We ran r²SCAN+rVV10 on a hexagonal close-packed iridium(101̄0) slab (14.3 Å film) and found that its work function is 5.6 eV. In experiments on Ir (fcc, Fm-3m), the work function is 5.3 eV (polycrystal).

We ran PBE on a hexagonal IrRu(112̄0) slab [P6̄m2] (5.4 Å film) and found that its work function is 4.8 eV.

We ran r²SCAN on a tetragonal ordered Mg₀.₅Hg₀.₅S(1 1 0) slab [P4/mmm] (10.9 Å film) and found that its work function is 5.0 eV.

We ran PBEsol on a L21 NiCo₂Ge(1 1 0) slab (7.9 Å film) and found that its work function is 4.9 eV.

When a 2D slab of BiSbTa₂Se₈ is calculated with PBEsol, the work function is 5.4 eV.

When an orthorhombic BiInNi₂(1 0 0) slab [Pmn2₁] (6.1 Å film) is calculated with vdW-DF-cx, the work function is 4.2 eV.

We ran PBEsol on a tetragonal ZnRu₂Si(1 1 0) slab [P4/mmm] (6.2 Å film) and found that its work function is 4.9 eV.

We ran PBE on a tetragonal CuAgMg₂As₂(0 0 1) slab [P4̄m2] (13.3 Å film) and found that its work function is 3.5 eV.

When Bi substituting for S (BiS) (next to 1 Nb and 2 W) in a sheet of W₂NbS₆ (1 in 30) is calculated with optB88-vdW (remark: doubtful), the work function is 5.8 eV.

When a beta-tin(IV) nitride(0001) slab (5.2 Å film) is calculated with PBEsol, the work function is 5.7 eV.

When a film, in (001) orientation, of WGeSi (about 12 Å thick ({101} on the underlying tetragonal axes)) is calculated with PBEsol, the work function is 4.9 eV.

When the (100) surface of PdNiSi2 [Pmn21] (6.8 Å film) is calculated with revPBE, the work function is 4.4 eV.

We ran PBE on the (111) surface of Al [Fm-3m] (9.3 Å film) and found that its work function is 4.0 eV. In experiments on the (111) surface of Al (Fm-3m), the work function is 4.24 eV ((111) face, clean surface).

When a 2D slab of rhombohedral ScCuAsCl [R3m] (2 layers) is calculated with PBE+D3(BJ) (remark: doubtful), the work function is 3.7 eV.

We ran LDA on the (10-10) surface of ZrN [P63/mmc] (8.2 Å film) and found that its work function is 3.6 eV. Experimentally, ZrN (Fm-3m) has a work function of 3.9 eV.

When the (10-10) surface of ZrTa2C3 [P-3m1] (11.0 Å film) is calculated with r²SCAN+SOC, the work function is 4.5 eV.

When a film, in (100) orientation, of tungsten(IV) oxide (about 10 Å thick) is calculated with vdW-DF-cx, the work function is 5.8 eV.

We ran PBE on the (010) surface of AuCuSn8 [C222] (18.3 Å film) and found that its work function is 4.0 eV.

When an α-molybdenum digermanide(1 0 0) slab (9.5 Å film) is calculated with optB86b-vdW, the work function is 4.9 eV.

We ran PBEsol on a trigonal Al₃Cu₂Ni(101̄0) slab [P3̄m1] (7.1 Å film) and found that its work function is 4.4 eV.

We ran PBE on a trigonal GeSiC(112̄0) slab [P3m1] (5.0 Å film) and found that its work function is 4.6 eV.

When a trigonal Sn₂AgAu(101̄0) slab [P3̄m1] (14.9 Å film) is calculated with PBE, the work function is 4.2 eV.

When a sheet of Sb4As3Br3 [C2/m] (2 layers) is calculated with optB86b-vdW, the work function is 5.0 eV.

When a film, in (100) orientation, of titanium monosilicide (about 11 Å thick, with Zr for the outermost Ti) is calculated with PBEsol, the work function is 3.5 eV.

We ran revPBE on a rock salt tantalum monocarbide(0 0 1) slab (4.4 Å film) and found that its work function is 3.2 eV. As measured, it has a work function of 4.3 eV ((001) face, experiment quoted from Aizawa).

We ran r²SCAN on the (111) surface of Rh [Fm-3m] (4.4 Å film) and found that its work function is 5.2 eV. As measured, it has a work function of 5.2 eV (single crystal, (111) face).

When the (110) surface of RuNi [P4/mmm] (10.9 Å film) is calculated with r²SCAN, the work function is 4.9 eV.

When a hexagonal Mo₃NaS₃(0001) slab [P6₃/m] (11.1 Å film) is calculated with WC, the work function is 4.5 eV.

When an orthorhombic ordered PdGe₀.₅Si₀.₅(1 0 0) slab [Pmn2₁] (3.5 Å film) is calculated with PBE, the work function is 4.6 eV.

When P substituting for S (PS) in a sheet of SnTiSSe₃ (1 in 6) is calculated with PBE, the work function is 5.8 eV.

When a 4H-elemental silver(0001) slab [P6₃/mmc] (7.0 Å film) is calculated with PBE+D3(BJ) (remark: doubtful: the k-mesh, or the interpolation on it, may be too coarse), the work function is 4.5 eV. Experimentally, Ag (Fm-3m) has a work function of 4.26 eV (pure bulk).

We ran PBEsol on a trigonal CuNiSb₂(101̄0) slab [P3̄m1] (3.5 Å film) and found that its work function is 4.8 eV.